Computed values

Task: estimate the hybrid DFT (HSE06) result for intermetallic Ru$_{2}$Co$_{3}$Ag [P4/mmm] (remark: doubtful: it relaxed to a cell whose proportions differ from the given one's by over 8%; without LO-TO splitting).
Answer: highest optical phonon frequency at Γ 257 cm-1

Q: What does DFT-PBEsol give for GaGeKS$_{3}$Se [P1] (remark: without LO-TO splitting)?
A: The highest optical phonon frequency at Γ is 378 cm-1.

Q: What does DFT-PBEsol give for intermetallic NbNi$_{5}$ [F$\bar{4}$3m] (at 6 GPa) (remark: without LO-TO splitting)?
A: The highest optical phonon frequency at Γ is 481 cm-1.

Q: What does optPBE-vdW give for As$_{4}$Ga$_{2}$In$_{3}$Sb [R3m] (at 4.5 GPa) (remark: without LO-TO splitting)?
A: The highest optical phonon frequency at Γ is 261 cm-1.

Task: estimate the GFN1-xTB (tight binding) result for Al$_{4}$BInP$_{6}$ [P3m1] (remark: without LO-TO splitting).
Answer: highest optical phonon frequency at Γ 657 cm-1

Q: What does DFT (r2SCAN) give for MnBeGeSiAs4 [I-4] (remark: without LO-TO splitting)?
A: The highest optical phonon frequency at Γ is 480 cm-1.

Task: estimate the Stillinger-Weber (force field) result for cubic HgTe [F$\bar{4}$3m] (+2.4% biaxial strain in the (001) plane, other dimensions held) (remark: without LO-TO splitting).
Answer: highest optical phonon frequency at Γ 163 cm-1
When HgTe (zinc blende, F-43m) is measured, the highest zone-centre phonon is 116 cm⁻¹ (film, 1.5 K, resonant Raman scattering).

Task: estimate the PBEsol+U+D3(BJ)-ATM result for Cu$_{2}$LuO$_{2}$ScTe$_{2}$ [P4mm] (remark: without LO-TO splitting).
Answer: highest optical phonon frequency at Γ 529 cm-1

Q: What does DFT (r2SCAN) give for intermetallic WPd$_{2}$ [Immm] (+2% biaxial strain in the (001) plane) (remark: without LO-TO splitting)?
A: The highest optical phonon frequency at Γ is 225 cm-1.

Task: estimate the PET-OMAD-S (machine-learned potential) result for SrPd2GaP [I4mm] (remark: without LO-TO splitting).
Answer: highest optical phonon frequency at Γ 271 cm-1

Q: What does PET-OMAD-S+D3(BJ) (machine-learned potential) give for ZrMo$_{2}$Se$_{8}$ (zirconium molybdenum selenide) [P$\bar{3}$m1] (remark: doubtful: it relaxed to a cell whose proportions differ from the given one's by over 8%; without LO-TO splitting)?
A: The highest optical phonon frequency at Γ is 366 cm-1.

Task: estimate the MACE-MPA-0 (machine-learned potential) result for intermetallic Mn$_{5}$Ir [C2/m] (remark: not the ground state; without LO-TO splitting).
Answer: highest optical phonon frequency at Γ 212 cm-1

Q: What does SevenNet-l3i5 (machine-learned potential) give for ZnBiS2Cl [C2/m] (remark: without LO-TO splitting)?
A: The highest optical phonon frequency at Γ is 303 cm-1.

Task: estimate the r²SCAN+D3(BJ) result for SiBr3 [R-3] (at 2 GPa) (remark: without LO-TO splitting).
Answer: highest optical phonon frequency at Γ 574 cm-1

Task: estimate the DFT (r2SCAN) result for AgLiO$_{4}$S [I$\bar{4}$] (remark: without LO-TO splitting).
Answer: highest optical phonon frequency at Γ 1091 cm-1

Task: estimate the DFT (LDA) result for Pb3ZnS3Se [P3m1] (remark: without LO-TO splitting).
Answer: highest optical phonon frequency at Γ 306 cm-1